Computed values

CuLaS2 in P3m1, no. 156, +1.5% shear strain between [0001] and [1-100]
functional: HSE06
calculated direct band gap: 3.014 eV
E_strain: 0.312 meV atom⁻¹
stress in shear: 0.290 GPa

HgCu2SiSeS3 in Cm, no. 8
functional: PET-MAD-S 1.6 (machine-learned potential)
arithmetic mean of the Voigt and Reuss shear moduli: 26.71 GPa
aggregate Young's modulus Y (VRH): 71.11 GPa
highest zone-center phonon frequency of the computed cell: 474.2 1/cm
enthalpy of mixing ΔH_mix from the I-42m end members Cu2HgSiS4 and Cu2HgSiSe4: 3.736 meV atom⁻¹
Hill-averaged Poisson ratio: 0.331
speed of sound (longitudinal, polycrystalline): 4.380 km s⁻¹

In3BAs4 in Pmm2, no. 25
functional: GGA-PBEsol
calculated energy gap: 0.00 eV

HgSn2O2Cl2 in C2/m, no. 12
functional: GGA-PBEsol
vt (polycrystal): 1.380 km s⁻¹
Debye temperature derived from elastic moduli: 165.5 K

SnSeS in I212121
functional: TASK
calculated energy gap: 2.71 eV
expt.: SnSeS (alloy, P-3m1): band gap = 1.59 eV (nanostructure, diffuse reflectance)

GaRh3 in I4/mmm
functional: r²SCAN
phonon resistivity ρph perpendicular to c at T = 300 K: 25.79 μΩ·cm
c-axis electron-phonon resistivity at 300 K: 37.83 μΩ·cm
electron-phonon coupling constant λ: 0.219
average distance an electron travels between collisions at 300 K: 8.377 nm

Au5Fe in Cmmm, no. 65
functional: r²SCAN
net spin moment: 0.56 μB/atom

MgLaCu2Al in I-4m2
functional: HSE06
formation enthalpy: -0.26 eV per atom

Ga2Ru2YB in P4/mmm, no. 123
functional: vdW-DF3-opt1
N(E) within ~0.2 eV of EF: 0.334 states/eV per atom

TiLuNO2 in I212121, no. 24
functional: HSE06
calculated direct band gap: 2.792 eV

Ag2ZnSnS4 in I-42m
functional: LDA
remark: doubtful: the gap is so narrow that the bands may be crossed or inverted
calculated energy gap: 0.06 eV

ZrTiAs in I4/mmm, at 10 GPa
functional: HSE06
N(E) within ~0.2 eV of EF: 0.350 states/eV per atom

ZrHfCO in P4/mmm, no. 123, on the lattice of HfZrCN
functional: HSE06
N(E) within ~0.2 eV of EF: 0.284 states/eV per atom
average vF: 9.391 10⁵ m/s

AuRb3KICl2 in Pm, no. 6
functional: HSE06
calculated energy gap: 3.72 eV

Ag4ZrMg3 in P4/mmm, no. 123
functional: SOGGA
N(E) within ~0.2 eV of EF: 0.526 states/eV per atom

AsSeCl in P21/m
functional: optB88-vdW
softest optical mode frequency at q = 0 (negative if unstable): 64.37 1/cm

SnIn2CdO6 in R3, no. 146, +3% uniaxial strain along [1-100]
functional: LDA
mean atomic volume: 12.7 Å³ per atom

chalcopyrite BeSiAs2
functional: GGA-PBEsol
calculated energy gap: 0.90 eV

Au3K2Cs in P4/mmm, no. 123
functional: PET-OMat-S (machine-learned potential)
mean atomic volume: 35.2 Å³ per atom

CN in Pnnm, no. 58, -4.5% biaxial strain in the (010) plane, other dimensions held
functional: r²SCAN
softest optical mode frequency at q = 0 (negative if unstable): 385.6 1/cm

BiAlO3 in C2/m, no. 12, +2% biaxial strain in the (001) plane
functional: r²SCAN
mean atomic volume: 12.4 Å³ per atom

W4S3Se5 in P3m1, -2.4% biaxial strain in the (0001) plane
functional: r²SCAN+D3(BJ)
remark: without LO-TO splitting
top zone-centre optical mode: 432 1/cm

ReKCl6 in R-3, no. 148
functional: r²SCAN
remark: without LO-TO splitting
top zone-centre optical mode: 374 1/cm

Pb3SrSe4 in Cmmm, no. 65
functional: HSE06
softest optical mode frequency at q = 0 (negative if unstable): 21.60 1/cm